HSE06@PBE predicts that SnPbCs4Se6 (#8) has a calculated minimum vertical band gap of 1.877 eV.
PET-OMAD-S+D3(BJ) (machine-learned potential) predicts that HfF2I2 (Cmmm) (at 0.5 GPa) has a minimum optical phonon frequency ω_min at the Γ point (imaginary modes negative) of 34.66 1/cm.
optB88-vdW gives ordered AlAs0.5Sb0.5 (#160) (-2% uniaxial deformation along [11-20]) an energy difference ΔE with respect to the unstrained lattice of 3.135 meV per atom and a σ (uniaxial, tension positive) of -1.891 GPa.
PBE+D3(BJ) predicts that ReMoW2Te8 (#6) (-0.8% uniaxial deformation along [100]) has a calculated energy gap of 0.00 eV.
PET-MAD-S 1.6 (machine-learned potential) gives NiBaS2 (#129) (+2% uniaxial deformation along [110]) a mean atomic volume of 21.9 Å^3/atom. Experiment gives unstrained NiBaS2 (P4/nmm) a volume of 21.82 Å³/atom (diffraction).
GGA-PBE gives CsCl-type HgLu (#221) a mean density of states in a window of roughly ±0.2 eV centred on EF of 0.653 states/eV per atom, an average Fermi velocity of 5.576 10⁵ m/s, a VRH shear modulus G of 29.67 GPa, a modulus of elasticity (Hill average) of 78.23 GPa, an elastic stiffness c11 of 97.52 GPa and an elastic stiffness c12 of 58.91 GPa.
Stillinger-Weber (force field) gives a freestanding sheet of ordered W0.5Mo0.5S2 (εyy = +6%, other strain components zero, y in-plane and ⊥ shortest lattice vector) an energy difference ΔE with respect to the unstrained lattice of 33.33 meV per atom and an in-plane uniaxial stress (+ tensile, − compressive) of 5.973 N/m.
PBE+D3(BJ) predicts that K2Hg3Ge2Se8 (C2) (remark: doubtful: it includes the strain energy of another functional's geometry) has a formation energy per atom of -0.49 eV atom⁻¹.
GGA-PBE gives PbCs4Cl6 (#167) (under biaxial strain of -1.6% in the (11-20) plane) an a-axis length of 13.36 Å, a unit-cell parameter c of 16.55 Å, a density of 3.653 g/cm3, an average nearest-neighbor distance ⟨dNN⟩ of 3.143 Å, a shortest bond length from Pb to its first coordination sphere of 2.914 Å and a longest Pb bond length in the first coordination shell of 2.927 Å. Experiment gives unstrained PbCs4Cl6 (R-3c) a = 13.182, c = 16.641 Å.
GGA-PBE predicts that ordered Sc0.4In0.4Al0.2N (#107) (+1.6% uniaxial deformation along [001]) has a mean atomic volume of 11.7 Å^3/atom.
GGA-PBE predicts that TaTi2CN2 (P3m1) has a mean density of states in a window of roughly ±0.2 eV centred on EF of 0.636 states/eV per atom, a spin polarisation of the electronic states near the Fermi level of 28.82 % and a largest local spin magnetic moment μ_spin of 0.526 Bohr magnetons.
AM05 predicts that molybdenum tetraboride (MoB4) (#71) has a mean density of states in a window of roughly ±0.2 eV centred on EF of 0.081 states/eV per atom.
rev-vdW-DF2 gives PbSnNF (Amm2) a mean atomic volume of 19.2 Å^3/atom.
PBE0 gives wurtzite mercury sulfide (remark: doubtful: the run may have ended in a false, metastable or unconverged electronic or spin state) a calculated energy gap of 0.00 eV. Experiment gives HgS (α (cinnabar, hexagonal), P3121) a band gap of 2.0 eV.
GGA-PBEsol gives ordered Sn0.25Ge0.75Te (#12) (+0.8% uniaxial deformation along [001]) a longest Ge bond length in the first coordination shell of 3.018 Å and a mean transverse normal strain of -0.213 %.
r²SCAN predicts that a freestanding sheet of ZrHf2S2Se4 (biaxial strain ε∥ = +2%) has a calculated minimum vertical band gap of 1.254 eV.